HfWTi2O8 in Pmm2; LDA; calculated band gap 0.00 eV
monoclinic W2MoGeSi5 in Cm, no. 8, uniaxial [001] strain of -1.5%; PBE; calculated band gap 0.00 eV
tetragonal ordered Ga0.25Al0.75N in P-4m2, no. 115; r2SCAN; calculated band gap 3.82 eV [expt.: Ga0.25Al0.75N (alloy, wurtzite, P63mc): band gap = 5.25 eV (film, 300 K, deep-UV photoluminescence)]
trigonal Pb3S2Se in P-3m1, no. 164; MS2; calculated band gap 0.56 eV
β-indium monoselenide; PBE+D2; calculated band gap 0.72 eV [expt.: band gap = 1.34 eV (as the energy of the lowest free exciton, at 17 K, by optical absorption, on a single crystal)]
trigonal Ga5AlN6 in P3m1, no. 156, uniaxial [11-20] strain of -0.5%; PBE0@PBE; calculated band gap 4.13 eV
orthorhombic SZO in Amm2, no. 38; PBE; calculated band gap 3.45 eV
trigonal ordered WSe1.25Te0.75 in P3m1, no. 156; PBE+D3(BJ); calculated band gap 0.58 eV
monoclinic gallium(III) telluride in Cc, no. 9; GLLB-SC (remark: doubtful); calculated band gap 1.38 eV [expt.: Ga2Te3 (defect zincblende, F-43m): band gap = 1.35 eV]
orthorhombic Sr2PdO3 in Immm, no. 71, uniaxial [001] strain of +1%; r2SCAN; calculated band gap 0.47 eV
orthorhombic ordered Si0.75Ge0.25O2 in Cmmm, no. 65; HSE06@PBE; calculated band gap 5.56 eV
orthorhombic Mn2CoPtNi4 in Pmm2, no. 25; PBEsol; calculated band gap 0.00 eV
CuCd4As3 in P-6m2, at 1 GPa; r2SCAN; calculated band gap 0.00 eV
monoclinic CsBiO2 in C2/c, no. 15; HSE06@PBE; calculated band gap 3.41 eV
orthorhombic perovskite BTO; RPBE; calculated band gap 2.57 eV [expt.: BaTiO3 (tetragonal, P4mm): band gap = 3.2 eV (approximate)]
RbAuBr4 in P21/c; PBEsol; calculated band gap 1.46 eV
trigonal HfPtS2Se2 in P3m1, no. 156; HSE06; calculated band gap 1.02 eV
rhombohedral potassium lutetium sulfide in R-3m, no. 166, at 0.5 GPa; HSE06@PBE; calculated band gap 3.40 eV [expt.: KLuS2 (R-3m): optical gap = 4.03 eV (at room temperature, by photoluminescence excitation, on Eu-doped single-crystalline platelets)]
monoclinic Sn2Ge2SSe3 in Pm, no. 6, at 2 GPa; LDA; calculated band gap 0.27 eV
monoclinic SnGe6SeTe6 in Cm, no. 8, uniaxial [100] strain of +4.5%; HSE06@PBE; calculated band gap 0.59 eV
trigonal MgZn2O3 in P3m1, no. 156, (0001)-plane biaxial strain: +0.75%; PBE0@PBE; calculated band gap 3.61 eV [expt.: MgZn2O3 (alloy, P63mc): band gap = 3.99 eV (film, optical transmission)]
CuO, sheet, on the lattice of SnO; PBEsol; calculated band gap 0.00 eV
rhombohedral Cs4BaBr6 in R-3c, no. 167, uniaxial ε_[11-20] = +3.6%, ε⊥ = 0; HSE06@PBE; calculated band gap 5.29 eV
demicheleite-(Cl) (bismuth sulfochloride), uniaxial [010] strain of -4.5%; PBE+D3(BJ); calculated band gap 1.93 eV [expt.: unstrained BiSCl (Pnma): band gap = 1.89 eV (experimental value quoted from Springer Materials)]